Compound, Space group, System, Method, Remark, Result, observed
BiLi5O4, "P2_1/m, monoclinic", -, r2SCAN, -, density 4.84 g/cm^3; formation energy with respect to competing phases 58 meV/atom; cohesion energy 3.94 eV atom⁻¹, -
ReNa4N3, "Cc, monoclinic", -, r2SCAN, -, density 4.07 g/cm^3; formation energy with respect to competing phases -16 meV/atom; cohesion energy 3.70 eV atom⁻¹, -
MoRb3I3Br3, "R3c, rhombohedral", -, r²SCAN+rVV10, -, magnetic moment per atom 0.00 μB per atom, -
Cd, "P-3m1, trigonal", -, "PBEsol, harmonic", -, "softest optical mode frequency at q = 0 in GGA-PBEsol (negative if unstable) 21 cm^-1; GGA-PBEsol frequency of the top Gamma-point phonon excluding the LO shift 94 cm^-1; PBEsol-calculated frequency of the lowest-lying cell-doubling phonon (negative for an unstable mode) 7 cm^-1; PBEsol frequency of the most unstable phonon mode (negative, or 0 if no mode is unstable) 0 cm^-1; PBEsol highest phonon frequency ω_max 149 cm^-1; PBEsol mean phonon frequency ⟨ω⟩ 78 cm^-1", -
GdYIr3Ga, R3m, -, PBE, -, largest local moment 6.94 μ_B; net magnetization 0.75 T; absolute spin polarisation at the Fermi level 3 %; energy gain of the FM state over the most stable alternative spin configuration 0.0 meV per magnetic atom, -
MgS, P42/mnm, -, r²SCANh, -, V/N 23.6 Å³ per atom, MgS (Fm-3m): volume = 17.61 Å³/atom (diffraction)
Rb4MoO6, "C2, monoclinic", -, r2SCAN, -, enthalpy of formation -1.80 eV atom⁻¹, -
NiMgP, "P6_3/mmc, hexagonal", -, r2SCAN, -, V/N 14.8 Å³ per atom, -
Zn11Pd6Ca2, "R-3m, rhombohedral", -, r2SCAN, -, magnetic moment per atom 0.00 μB per atom, -
CrMnSe2, "P-3m1, trigonal", -, PBE, -, enthalpy of formation -0.35 eV atom⁻¹, -
K2O2, "Cmce, orthorhombic", -, r²SCAN+rVV10, -, calculated minimum vertical gap between the valence and conduction bands 2.99 eV, -
Cr2CF2, "R3m, rhombohedral", -, r²SCAN+rVV10, -, magnetic moment per atom 0.00 μB per atom, -
CaTiN2, Pmmn, -, an optimally tuned hybrid (PBE-based), -, calculated difference between the minimum direct gap and the fundamental gap with the optimally tuned hybrid functional 0.00 eV; tuned short-range Hartree–Fock exchange fraction 16.7 %; spread Ω of the Wannier function used in the optimal tuning 1.76 Å², -
olivine-type Mn2SiSe4, -, -, r2SCAN, -, magnetic moment per atom 0.00 μB per atom, -
CrBa2CsTe5, "Amm2, orthorhombic", -, r²SCAN+rVV10, the magnetic order is undecided, largest local moment 3.22 μ_B; net magnetization 0.10 T; absolute spin polarisation at the Fermi level 19 %; energy gain of the FM state over the most stable alternative spin configuration 2.4 meV per magnetic atom, -
α-ReCsO4, -, -, optB86b-vdW, -, density 5.01 g/cm^3; formation energy with respect to competing phases 13 meV/atom, "ReCsO4 (orthorhombic H0_4, Pnma): density = 4.99 g/cm³"
ZnTi2B2, "Cmmm, orthorhombic", -, r2SCAN, -, modulus of elasticity in shear 153 GPa; Young's modulus E 356 GPa, -
FeMnSiN3, "Cc, monoclinic", -, r2SCAN, -, V/N 10.7 Å³ per atom, -
ReSnF8, "P4/mmm, tetragonal", -, r²SCAN+rVV10, -, magnetic moment per atom 0.00 μB per atom, -
KCu2Mo2Cl9, P1, -, r2SCAN, -, V/N 25.5 Å³ per atom, -
Sn3S13, "P2_1/m, monoclinic", -, r²SCAN+rVV10, -, density 3.26 g/cm^3; formation energy with respect to competing phases 23 meV/atom; cohesion energy 3.42 eV atom⁻¹, -
MnTa2O6, P42/mnm, "double counting: following, kelvin: 600", "PBEsol+DMFT at 600 K, paramagnetic", -, paramagnetic bandgap Eg calculated with DMFT 2.8 eV; largest screened local moment along one axis from paramagnetic DMFT 4.8 μ_B; largest instantaneous local magnetic moment along one axis from DMFT 4.83 μ_B, -
Al12TiMg16, "I-43m, cubic", -, r2SCAN, -, density 2.26 g/cm^3; formation energy with respect to competing phases 47 meV/atom; cohesion energy 2.62 eV atom⁻¹; Fermi-level density of states 0.49 per eV per atom, -
ZrOs2Si, "Fm-3m, cubic", -, PBE, -, magnetic moment per atom 0.00 μB per atom, -